DFT results

Task: estimate the GW (G0W0@PBE) result for W2SeTe3 [#156] (+2.4% strain along [11-20], no Poisson relaxation).
Answer: calculated band gap 0.93 eV

Q: What does DFT (PBE) give for tetragonal moly disilicide (+2.4% strain applied along the [001] axis) (remark: without LO-TO splitting)?
A: The highest zone-center phonon is 390 cm⁻¹.
In experiments on unstrained MoSi2 (I4/mmm), the highest zone-centre phonon is 440 cm⁻¹ (Raman scattering).

Task: estimate the r2SCAN meta-GGA result for TiSi3O8 [#156].
Answer: volume 18.6 Å³ per atom

Q: What does DFT-LDA give for the Ti-Ta-Ru-Al compound TiTaRuAl [#99]?
A: The volume is 15.2 Å³ per atom.

Q: What does MACE-MPA-0 (machine-learned potential) give for the Hf-Mn-Al compound HfMn4Al8 [#139] (+0.75% [110]/[001] shear strain)?
A: The energy relative to the unstrained cell is 0.165 meV/atom and the shear stress is 0.495 GPa.

Q: What does HSE06 hybrid DFT give for strontium magnesium niobate [#164] (+1% strain applied along the [11-20] axis) (remark: doubtful: it includes the strain energy of another functional's geometry)?
A: The energy relative to the unstrained cell is 2.507 meV/atom.

Q: What does SCAN give for the scandium indium gallium oxide Sc2InGaO6 [#146] (+1.5% (0001) biaxial strain)?
A: The calculated smallest direct gap is 3.469 eV.

Q: What does PET-OMat-S (machine-learned potential) give for CGeSi10 [#8]?
A: The lowest optical phonon at the zone centre (negative if imaginary) is 93.07 cm⁻¹.